Na2Zn2PAs in P-6m2 by r²SCAN -> theoretical Eg (direct) 1.212 eV
Ba2MgB2O6 in R-3m by PBEsol -> theoretical Eg (direct) 4.851 eV
In3Ga2P3As2 in R3m by HSE06 -> theoretical Eg (direct) 0.748 eV, hole conductivity effective mass (directional harmonic mean) 0.167 m0
BaHfN2 in P4/nmm by r²SCAN -> theoretical Eg (direct) 1.696 eV; vs measured: smallest direct gap 2.18 eV (298 K, diffuse reflectance)
InGa4P3As2 in Imm2 by r²SCAN -> theoretical Eg (direct) 1.386 eV
Ba2GeTe2F2 in P-4m2 by rSCAN -> theoretical Eg (direct) 1.444 eV
cadmium metastannate in P2_1/m, -0.75% [010] uniaxial strain by HSE06 -> theoretical Eg (direct) 2.440 eV; vs measured: unstrained CdSnO3 (Pnma): band gap 3.0 eV (powder)
cesium silver tin chloride CsAgSnCl6 in P312, [11-20], [1-100] shear strain component = +6.75% by GW (G0W0 from HSE06) -> theoretical Eg (direct) 4.881 eV
Ni3NCl2I in Pm by HSE06 (remark: doubtful) -> theoretical Eg (direct) 1.219 eV, largest on-site spin moment 1.525 Bohr magnetons
Cd3SSe2 in P3m1 by PBEsol -> theoretical Eg (direct) 0.571 eV
stannite-type Cu2CdSiTe4 by HSE06 -> theoretical Eg (direct) 1.315 eV
rutile GeO2 in P42/mnm, +2.25% shear strain between [001] and [110] by HSE06 (remark: doubtful: two programs disagree under PBEsol) -> theoretical Eg (direct) 3.816 eV; vs measured: unstrained GeO2 (rutile, P42/mnm): band gap 4.68 eV (10 K, optical absorption)
Ba3Ti2O7 in I4/mmm by DD-r2SCANH -> theoretical Eg (direct) 3.853 eV
scandium silver oxide ScAgO2 in P6_3/mmc by HSE06 -> theoretical Eg (direct) 4.166 eV
MgGa2Se3Te in P1, -0.75% [010] uniaxial strain by SCAN+rVV10 -> theoretical Eg (direct) 2.078 eV
AlBN2 in R3m by SCAN0 -> theoretical Eg (direct) 6.510 eV
In3GaSe3S in R3m by PBE0 -> theoretical Eg (direct) 1.879 eV
cesium rubidium zinc arsenide CsRbZn2As2 in P-3m1 by HSE06 -> theoretical Eg (direct) 1.067 eV, hole conductivity effective mass (directional harmonic mean) 0.160 m0
Mg5CdZn2O8 in P4/mmm, at 5 GPa by PBEsol -> theoretical Eg (direct) 2.693 eV
delafossite YCuO2 in R-3m, -2% (11-20) biaxial strain by HSE06 -> theoretical Eg (direct) 3.960 eV, strain energy Es 10.48 meV atom⁻¹, avg. in-plane stress (+ = tension) -5.548 GPa
Mg2Zn2Se3Te in C2 by PBE0 -> theoretical Eg (direct) 3.374 eV
beryllium cadmium selenide BeCdSe2 in P-4m2 by HSE06 -> theoretical Eg (direct) 2.513 eV
InGaS3 in Cmc21 by r2SCAN+rVV10 -> theoretical Eg (direct) 2.403 eV; vs measured: InGaS3 (P61): band gap 2.73 eV (imaging spectroscopic ellipsometry)
zirconium disulfide in P6_3mc, +3.6% [0001] uniaxial strain by HSE06+D3 -> theoretical Eg (direct) 2.584 eV, strain energy Es 1.299 meV atom⁻¹, uniaxial stress σ (positive in tension) 0.578 GPa
potassium lanthanum hafnium oxide KLaHf2O6 in P4/mmm, same cell size and shape as KLaTi2O6 by HSE06 -> theoretical Eg (direct) 5.229 eV
magnesium gallium oxide MgGa4O7 in C2/c, at 3 GPa by r2SCAN+D3(BJ)-ATM -> theoretical Eg (direct) 3.466 eV
zinc thioaluminate in P-42m by r²SCAN -> theoretical Eg (direct) 3.527 eV
Cs2Al2P2S in C2/m, -2% (001) biaxial strain by PBEsol+D3(BJ) -> theoretical Eg (direct) 1.805 eV
Li2SnGeSe2S2 in Fmm2 by DSH -> theoretical Eg (direct) 2.468 eV
high-temperature tetragonal niobium oxyphosphate, +1.6% (100) biaxial strain by DD-RSH-CAM -> theoretical Eg (direct) 7.054 eV
Na2HgSiS4 in I-42m, -4.5% [110] uniaxial strain by HISS -> theoretical Eg (direct) 3.374 eV, strain energy Es 11.38 meV atom⁻¹, uniaxial stress σ (positive in tension) -3.398 GPa
intermetallic VPtGa in F-43m, same cell size and shape as NbPtGa by PBEsol -> theoretical Eg (direct) 0.290 eV